Simulation summary

Compound & Space group & System & Method & Remark & Result & experimental value \\
\hline
ordered VMn2Ge0.5Si0.5 & P4/mmm & P4/mmm ordering, 67% unlike pairs & r2SCAN meta-GGA & doubtful & density of states within about 0.4 eV of the Fermi energy 0.546 states/eV per atom; degree of spin polarisation around EF -78.10 %; max. atomic spin moment ms 0.993 μB; relative energy taking the P4/mmm atomic ordering with 100% unlike-species pairs as zero 71.92 meV per atom & - \\
NaCl-type NpTe & - & - & GGA-PBEsol & - & theoretical density 10.66 g/cm3; mean distance to the closest neighbouring atom 3.051 angstrom; a 6.102 angstrom; average distance from the Te site to its 6 nearest neighbors 3.051 angstrom & a = 6.198 Å (300 K) \\
Ca1 H3 Rb1 & Pm-3m & - & DFT-LDA & - & conduction-band effective mass 0.48 mₑ & - \\
TaCo3B2 & P6/mmm & - & HSE06 hybrid DFT & - & V/N 9.5 A^3/atom & - \\
Ge3C2 & I-4m2 & - & r2SCAN meta-GGA & - & density of states within about 0.2 eV of the Fermi energy 0.252 states/eV per atom & - \\
In1 O4 Ru1 & P21/c & - & MACE-MPA-0 (machine-learned potential) & - & min. optical phonon freq. at Γ (imag. as negative) 84.84 cm⁻¹ & - \\
Zr5BSn3 & P63/mcm & +0.5% uniaxial strain along [1-100] & r2SCAN meta-GGA & - & density of states within about 0.4 eV of the Fermi energy 0.550 states/eV per atom; strain-induced change in total energy 0.321 meV per atom; uniaxial tensile stress (negative in compression) 1.014 GPa & - \\
Al4 Cu2 Ir1 & Cmmm & at 3 gigapascals & r2SCAN+SOC & - & density of states within about 0.2 eV of the Fermi energy 0.224 states/eV per atom & - \\
ordered Mg0.5Zn0.5Se & R3m & +2.4% (10-10) biaxial strain & PET-MAD-S 1.6+D3(BJ) (machine-learned potential) & - & strain-induced change in total energy 7.968 meV per atom; half-trace of the in-plane stress tensor (compression negative) 2.195 GPa & - \\
Al6 Ta1 & C2/m & - & GGA-PBEsol & - & theoretical density 4.976 g/cm3; mean distance to the closest neighbouring atom 2.758 angstrom; a 9.582 angstrom; b 2.838 angstrom; c lattice constant 8.542 angstrom; β angle of the conventional unit cell 99.91 deg & - \\
I6 Na1 Ta1 & C2/m & (010) in-plane biaxial strain of +2%, no out-of-plane cell relaxation & r2SCAN+D3(BJ) & - & computed smallest valence-to-conduction band gap at the same k-point 1.256 eV & - \\
Ba4 Sb1 Se8 Y1 & Cmmm & - & GGA-PBEsol & - & formation enthalpy -1.43 eV per atom & - \\
ordered Fe3Ga0.5In0.5 & P4/mmm & - & WC & doubtful: it includes the strain energy of another functional's geometry & formation enthalpy 0.05 eV per atom & - \\
Hf1 N2 Zn1 & P3m1 & - & r2SCAN meta-GGA & - & polycrystalline shear modulus in the Voigt-Reuss-Hill approximation 93.81 GPa; isotropic Young's modulus in the Voigt–Reuss–Hill (VRH) scheme 243.4 GPa; C11 379.3 GPa; C12 137.6 GPa; C13 96.74 GPa & - \\
O8 Si2 Sn1 Zr1 & I-4 & +3% (001) biaxial strain & HSE06 hybrid DFT & - & onset energy of strong light absorption (abs. coeff. 10/μm) 4.999 eV; spectral reflectance at 589 nm 10.89 %; n at 589 nm 1.985; k (589 nm) 0.000; n at 193 nm 2.176; k (193 nm) 0.418 & - \\
Mo2 S8 W1 Zr1 & P-6m2 & - & HSE06+D3(BJ) & - & density of states within about 0.4 eV of the Fermi energy 0.094 states/eV per atom & - \\